DFT results

## Cs2AlBr5 in P4/mmm
DFT-PBEsol results
direction-averaged optical dielectric constant: 3.045
direction-averaged n(0): 1.745
birefringence n∥ − n⊥ relative to the optic axis: 0.083

## ordered Rb0.5Na0.5Mg0.25Zn0.75As in Fmm2, #42, under 1.5 GPa
PET-OMat-S+D3(BJ) (machine-learned potential) results
atomic volume: 23.0 Å^3/atom

## Ti2Ta2CN3 in Pm, #6
DFT (LDA) results
electronic density of states near the Fermi level (within about 0.2 eV): 0.713 states/eV per atom
largest on-site spin moment: 0.000 μ_B

## hexagonal gallium(III) nitride
GLLB-SC results
computed Eg^dir: 3.220 eV
measured: band gap 3.39 eV (2H, 300 K)

## ordered Mg0.2Cd0.8O in I-4, #82, under uniaxial strain of -2.25% in the [001] direction
DFT-HSE06 results
mean lateral strain ε_lat: 1.015 %

## Ba2V2Se2OF2 in I4/mmm
DFT (LDA) results
remark: not the ground state; doubtful: it relaxed to a cell whose proportions differ from the given one's by over 8%
atomic volume: 17.0 Å^3/atom

## Ta2Ni2Sn in Cmmm, on the lattice of Zr2Ni2Sn
PET-OMat-S (machine-learned potential) results
remark: without LO-TO splitting
highest optical phonon frequency at Γ: 252 cm-1

## BaV2PdO8 in P-3, +2% biaxial strain in the (11-20) plane
vdW-DF2 results
strain energy per atom: 2.805 meV atom⁻¹
direction-averaged in-plane stress σip (positive for tension): 1.649 GPa

## zinc-blende beryllium sulphide, +2% isotropic strain within the (110) plane
WC results
remark: without LO-TO splitting
highest optical phonon frequency at Γ: 561 cm-1

## GeAs4STe6 in P-3m1
r2SCAN+rVV10 results
me*: 0.19 m₀

## In4TiSc3 in I4/mmm, #139
DFT-PBEsol results
wavenumber of the lowest-lying optical phonon at the Brillouin zone centre (negative if imaginary): 77.08 cm-1

## RbNiAsF6 in P3, on the lattice of RbNiSbF6
CHGNet 0.3.0 (machine-learned potential) results
wavenumber of the lowest-lying optical phonon at the Brillouin zone centre (negative if imaginary): 36.24 cm-1

## rhombohedral bismuth(III) selenide in R-3m, #166, ε = -4.5% along [0001], all other strain components zero
DFT (LDA) results
remark: without LO-TO splitting
highest optical phonon frequency at Γ: 185 cm-1
measured: unstrained Bi2Se3 (R-3m): highest zone-centre phonon 174.5 cm⁻¹ (single crystal, Raman scattering)

## CdZn5MgS7 in Cm, #8
DFT-r2SCAN results
me*: 0.21 m₀

## V6C3N in R3, #146
DFT-PBEsol results
computed band-gap energy: 0.00 eV

## Ni2B in I4/mcm, +1.2% uniaxial strain along [001]
DFT-r2SCAN results
mean lateral strain ε_lat: -0.322 %